We ran MACE-MPA-0 (machine-learned potential) on Cd4ZnO5 in I4, no. 79 and found that its VRH shear modulus G is 42.84 GPa, its E_Hill is 114.9 GPa, its c11 is 190.3 GPa, its c12 is 102.2 GPa, its c13 is 95.43 GPa and its c33 is 138.8 GPa.

When TiCoNiAl in P4/nmm, no. 129 is calculated with HISS, the calculated bandgap is 0.00 eV.

We ran r²SCAN on RbNaAuBr4 in Pmmm, no. 47 and found that its crystal density is 4.463 g/cm³, its mean NN distance is 2.801 Å, its length of lattice vector a is 4.107 Å, its b-axis length is 7.271 Å, its length of lattice vector c is 7.788 Å and its average of the 8 shortest interatomic distances from the Na site is 3.229 Å.

When MnGa2PO8 in Cmmm, no. 65 is calculated with r²SCAN, the formation energy from the elements is -1.87 eV/atom.

We ran r²SCAN on Y3Co3Ge in Cmcm, no. 63 and found that its Debye temperature ΘD from the average sound velocity is 271.3 K.

We ran HSE on CsK2InBr4 in I4/mmm (at 2 GPa) and found that its calculated bandgap is 3.03 eV.

When EuFe5 in P6/mmm, no. 191 is calculated with v2-sregTM, the net spin moment is 2.68 μ_B/atom.

When SrPb2Te3 in P-3m1, no. 164 (fixed SrCa2Te3 cell) is calculated with r²SCAN, the 50th-percentile optical transition energy is 3.292 eV.

When CsInVCl6 in P312, no. 149 (AFM ↑↑↓↓) is calculated with r2SCANh, the largest on-site spin moment is 2.604 Bohr magnetons and the total energy difference ΔE relative to the FM-initialised state is -0.020 meV per V atom.

When PbMg2Se2Te in P3m1 is calculated with LDA, the formation energy from the elements is -0.93 eV/atom.

We ran MACE-MPA-0 (machine-learned potential) on CoInGe in P4/nmm, no. 129 and found that its atomic volume is 17.0 Å3/atom.

When trigonal barium disilicide is calculated with r²SCAN, the atomic volume is 25.5 Å3/atom. In the lab, it shows a volume of 25.20 Å³/atom (diffraction).

When CoCu3C6N6 in P-31m, no. 162 (fixed CoAg3C6N6 cell) is calculated with RS-DDH, the calculated direct band gap is 4.935 eV.

When GaAl5P5As in P3m1, no. 156 is calculated with vdW-DF3-opt1, the hole effective mass (harmonic mean over directions) is 0.372 mₑ.

We ran HSE on MnPt2Co3 in C2/m, no. 12 (+1.5% [010] uniaxial strain) (remark: doubtful: the cell isn't fully relaxed) and found that its net spin moment is 1.86 μ_B/atom.

When calcium digermanide (CaGe2) in P42/mnm, no. 136 is calculated with HSE, the calculated bandgap is 0.00 eV.